{"formula": "Mg3HgSe4", "sg": "No. 215", "xc": "r2SCAN+rVV10", "average volume per atom [Å^3/atom]": 26.7}
{"formula": "Rh2SnSb2", "sg": "P63/mmc", "xc": "r2SCAN+rVV10", "average volume per atom [Å^3/atom]": 20.5}
{"formula": "Pd2PtB", "sg": "No. 62", "xc": "DFT-r2SCAN", "average volume per atom [Å^3/atom]": 12.9}
{"formula": "Ga23Ge2As12P11", "sg": "No. 156", "case": "spin-unpolarized", "xc": "DFT-HSE06", "average volume per atom [Å^3/atom]": 21.8}
{"formula": "Sc3Zr3Ni2", "sg": "No. 8", "xc": "DFT-r2SCAN", "average volume per atom [Å^3/atom]": 20.1}
{"formula": "Mn5OsN2", "sg": "No. 65", "xc": "DFT-r2SCAN", "average volume per atom [Å^3/atom]": 11.8}
{"formula": "AlCrO3", "sg": "No. 15", "xc": "DFT-HSE06", "average volume per atom [Å^3/atom]": 10.0}
{"formula": "Ta2WB2C2", "sg": "No. 187", "xc": "DFT-r2SCAN", "average volume per atom [Å^3/atom]": 10.1}
{"formula": "ZnInF3", "sg": "No. 221", "xc": "r2SCAN+rVV10", "average volume per atom [Å^3/atom]": 13.7}
{"formula": "YAgSb2", "sg": "No. 129", "xc": "DFT-r2SCAN", "average volume per atom [Å^3/atom]": 24.6}
{"formula": "CsLi2Sb", "sg": "R-3m", "xc": "r2SCAN+rVV10", "average volume per atom [Å^3/atom]": 31.5}
{"formula": "Cs3LiSi4", "sg": "No. 62", "xc": "DFT-r2SCAN", "average volume per atom [Å^3/atom]": 34.3}
{"formula": "FrGaTe2", "sg": "I4/mcm", "xc": "r2SCAN+rVV10", "average volume per atom [Å^3/atom]": 38.0}
{"formula": "Ca6MgCu22", "sg": "No. 160", "xc": "DFT-r2SCAN", "average volume per atom [Å^3/atom]": 15.6}
{"formula": "PdSbO4", "sg": "No. 14", "xc": "DFT-r2SCAN", "average volume per atom [Å^3/atom]": 11.7}
{"formula": "HfTa3Ni2", "sg": "Fmm2", "xc": "DFT-r2SCAN", "average volume per atom [Å^3/atom]": 15.9}
{"formula": "Ti3Re2AuHg", "sg": "No. 107", "xc": "DFT-r2SCAN", "average volume per atom [Å^3/atom]": 16.2}
{"formula": "CuNb8Si2S16F6", "sg": "No. 160", "xc": "vdW-DF3-opt2", "average volume per atom [Å^3/atom]": 18.9}
{"formula": "ScGa3O6", "sg": "No. 146", "xc": "PBE0", "average volume per atom [Å^3/atom]": 10.1}
{"formula": "Pb8Cr7OsO32", "sg": "P1", "xc": "DFT-r2SCAN", "average volume per atom [Å^3/atom]": 14.9}
{"formula": "NaRh2Sn2", "sg": "No. 127", "xc": "DFT-r2SCAN", "average volume per atom [Å^3/atom]": 18.3}
{"formula": "BaCaLa6Sc4Mg4Ge8H6", "sg": "P4mm", "xc": "DFT-r2SCAN", "average volume per atom [Å^3/atom]": 20.9}
{"formula": "Pt3Ag5Ga", "sg": "No. 164", "xc": "DFT-r2SCAN", "average volume per atom [Å^3/atom]": 16.9}
{"formula": "SiC", "sg": "No. 186", "xc": "DFT-r2SCAN", "average volume per atom [Å^3/atom]": 10.5, "lab value": "SiC (R3m): volume = 10.36 Å³/atom (diffraction)"}